DFT results

1. Ge₂CO₂ (I4̄m2), 2D slab, 2 layers: DFT (LDA) calculated min. direct gap 1.424 eV
2. CdZnTe2 (P3m1): HSEsol calculated min. direct gap 1.379 eV
3. (112̄0)-oriented InGa₂PAs₂ surface (P3m1), 6.1 Å film: PW91 calculated min. direct gap 0.685 eV
4. InGaO3 (R-3), (0001) surface, 14.3 Å film: DFT-PBEsol calculated min. direct gap 1.560 eV; vs experimental value: bulk InGaO3 (β-Ga2O3 type, C2/m): band gap = 3.3 eV (approximate)
5. (112̄0)-oriented ordered Sn₀.₂₅Si₀.₇₅ surface (R3m), 10.2 Å film, hydrogen-capped: HSEsol calculated min. direct gap 1.537 eV
6. (112̄0)-oriented ordered Mg₀.₅Zn₀.₅O surface (P3m1), 4.9 Å film: PBE0@PBE calculated min. direct gap 4.758 eV; vs experimental value: Mg0.5Zn0.5O (alloy, P63mc): band gap = 4.5 eV (film)
7. ordered In₀.₅Ga₀.₅Se (Cm), 2D slab, 1 layer: PBEsol+D3 calculated min. direct gap 2.280 eV
8. Al2InGa3Sb6 (P31m), (10-10) surface, 19.7 Å film: hybrid DFT (HSE06) calculated min. direct gap 1.220 eV
9. WMoS2Te2 (Cm), sheet, 2 layers: HSE06@PBE calculated min. direct gap 1.635 eV
10. (010)-oriented ordered Si₀.₅Ge₀.₅ surface (Pmm2), 21.8 Å film, hydrogen-capped: HSE06@PBE calculated min. direct gap 1.500 eV
11. beta-sodium disulfide (P6₃/mmc): HSE06@PBE calculated min. direct gap 2.305 eV
12. Hf₂ZrS₅Se (Cm), 2D slab, 2 layers: HSE06@PBE calculated min. direct gap 1.940 eV
13. YScInN₃, (010)-oriented film, about 7 Å thick (on the ordered crystal's own axes), with Bi for the outermost Y: HSEsol calculated min. direct gap 1.246 eV
14. ordered Bi₂Se₀.₅Te₂.₅ (Pm): PBE0@PBE calculated min. direct gap 1.184 eV
15. ordered GaTe₀.₅Se₀.₅ (P6₃mc), 2D slab, 4 layers: PBE+D3(BJ) calculated min. direct gap 0.432 eV; vs experimental value: GaTe0.5Se0.5 (alloy, monoclinic, C2/m): band gap = 1.8 eV (nanostructure, photoluminescence)
16. sodium niobate, (101̄1)-oriented film, about 9 Å thick, with S for the outermost O: HSE06@PBE calculated min. direct gap 4.320 eV
17. (112̄0)-oriented CsCd₄P₃ surface (R3̄m), 6.5 Å film: DFT (r2SCAN) calculated min. direct gap 0.540 eV
18. BaNa₂S₂ (P3̄m1): HSE06@PBE calculated min. direct gap 3.949 eV
19. NaCl-type thallium bromide: PBE0@PBE calculated min. direct gap 3.649 eV; vs experimental value: TlBr (Pm-3m): smallest direct gap = 3.05 eV (optical)
20. lead(II) oxide (P4/nmm), 2D slab, 3 layers: rVV10 calculated min. direct gap 2.024 eV; vs experimental value: bulk PbO (P4/nmm): smallest direct gap = 2.84 eV (300 K, optical absorption)
21. (110)-oriented cubic indium nitride surface, 8.9 Å film: DFT (r2SCAN) calculated min. direct gap 0.651 eV; vs experimental value: bulk InN (zincblende, F-43m): band gap = 0.61 eV (direct)
22. boron arsenide (Fmm2): hybrid DFT (HSE06) calculated min. direct gap 1.076 eV; vs experimental value: BAs (zinc blende, F-43m): smallest direct gap = 4.12 eV (300 K, spectroscopic ellipsometry)
23. Sb2Se3 (Pnma): HSE06@PBE calculated min. direct gap 1.238 eV; vs experimental value: smallest direct gap = 1.22 eV
24. ordered Sn₀.₅Si₀.₅O₂, (100)-oriented film, about 9 Å thick (on the ordered crystal's own axes), with Se for the outermost O: DFT-PBE calculated min. direct gap 0.476 eV